DFT results

formula; space group; case; method; result; measured
Mg2CdZn2Te5; I-4m2, #119; -; HSEsol; "computed E_g^dir 2.26 eV; mass per unit volume 4.96 g/cm³; energy relative to competing phases 13 meV/atom"; -
BaAg4TeSe2; Cmcm, #63; -; r2SCAN+rVV10; energy relative to competing phases 24 meV/atom; -
EuNi4B4; P42/n, #86; -; PBE; ΔE_f -0.4 eV atom⁻¹; -
Y2MgFeO6; P21/c; -; r2SCAN+U; "maximum atomic magnetic moment μ_max 3.33 Bohr magnetons; μ_0M 0.00 T; magnetic energy difference ΔE = E_other − E_FM (lowest-energy other order) -4.6 meV per magnetic atom"; -
BaInO2F; Pmma, #51; -; HSE06; computed band gap 3.8 eV; -
VF2; P42/mnm; -; r2SCAN+U+rVV10 fit to orders; Curie-Weiss temperature from energy mapping -21 K; Curie-Weiss temperature = -80 K (tetragonal)
YbTaO4; P2/c, #13; -; r2SCAN; "shear modulus μ 76 GPa; Young's modulus E 195 GPa"; -
MnWO4; P63mc, #186; -; PBE; average volume per atom 28 Å3/atom; MnWO4 (P2/c): volume = 11.53 Å³/atom (diffraction)
TlScTe2; R-3m, #166; -; HSE06; computed band gap 0.7 eV; -
RaTiO3; R3m, #160; -; DD-r2SCANH with spin-orbit coupling; minimum direct energy gap less the fundamental gap with the dielectric-dependent hybrid DD-r²SCANH 0.16 eV; -
CsLiPtSe3; P21/m; gap: HSE06, wavelength: 589, thickness: 500; PBE with spin-orbit coupling, by independent particles and with the shift to HSE06's gap, at long wavelengths; "independent-particle refractive index with SOC in the long-wavelength limit 2.99; long-wavelength birefringence in the independent-particle approximation with spin-orbit coupling 0.576"; -
Tl4WO5; I-4, #82; -; r2SCAN; "mass per unit volume 7.93 g/cm³; energy relative to competing phases 24 meV/atom; cohesive energy 4.46 eV atom⁻¹"; -